First-principles data

PET-OMat-S (machine-learned potential) gives V$_{2}$Ni$_{4}$Ge$_{5}$ [Ibam, #72] a volume per atom of 13.9 Å^3/atom. Experimentally, In (I4/mmm) has a volume of 25.49 Å³/atom (diffraction). r²SCAN predicts that indium [Immm, #71] has a volume per atom of 26.5 Å^3/atom. Measurements on unstrained RhIn (Pm-3m) find a volume of 16.32 Å³/atom (diffraction). WC predicts that CsCl-type RhIn [Pm-3m] (-1.5% biaxial strain in the (001) plane) has a volume per atom of 16.4 Å^3/atom. MS1 gives silver hydrogen fluoride [P6$_{3}$/mmc, #194] (+0.8% biaxial strain in the (0001) plane) a volume per atom of 14.6 Å^3/atom. GGA-PBEsol predicts that Mo$_{7}$Ta [P4/mmm, #123] (-2.4% uniaxial strain along [110]) has a volume per atom of 15.4 Å^3/atom. GGA-PBEsol predicts that AuAlSiSe4 [I-4] has a volume per atom of 23.4 Å^3/atom. r²SCAN predicts that Ta3TiC2Pb2 [P3m1] has a volume per atom of 16.2 Å^3/atom. GGA-PBEsol predicts that Hg$_{2}$Au$_{2}$Ca$_{3}$Sb$_{4}$ [P$\bar{3}$m1, #164] has a volume per atom of 26.1 Å^3/atom. GGA-PBEsol gives SrMn7O12 [Im-3] (-2% biaxial strain in the (001) plane) a volume per atom of 9.7 Å^3/atom. MACE-MPA-0 (machine-learned potential) predicts that cubic Heusler GaMn$_{3}$ (+1% biaxial strain in the (111) plane) has a volume per atom of 12.6 Å^3/atom. GGA-PBEsol predicts that Ti$_{3}$Y$_{5}$N$_{8}$ [R$\bar{3}$m, #166] (-1.6% uniaxial strain along [1-100]) has a volume per atom of 12.0 Å^3/atom. GFN1-xTB (tight binding) predicts that Ni$_{2}$CoMoSi$_{5}$ [Imm2, #44] has a volume per atom of 15.5 Å^3/atom. GGA-PBEsol gives Ga$_{2}$Ta$_{5}$C$_{3}$ [R$\bar{3}$m, #166] a volume per atom of 13.4 Å^3/atom. LDA gives SbSO [I4/mmm, #139] (at 4 GPa) a volume per atom of 16.2 Å^3/atom. PET-OMat-S (machine-learned potential) predicts that neptunium dodecaboride [Fm$\bar{3}$m, #225] has a volume per atom of 8.0 Å^3/atom. PET-OMat-S (machine-learned potential) gives Al$_{2}$AgCuS$_{3}$Te [P1, #1] (P1 order with 67% unlike pairs) a volume per atom of 22.2 Å^3/atom.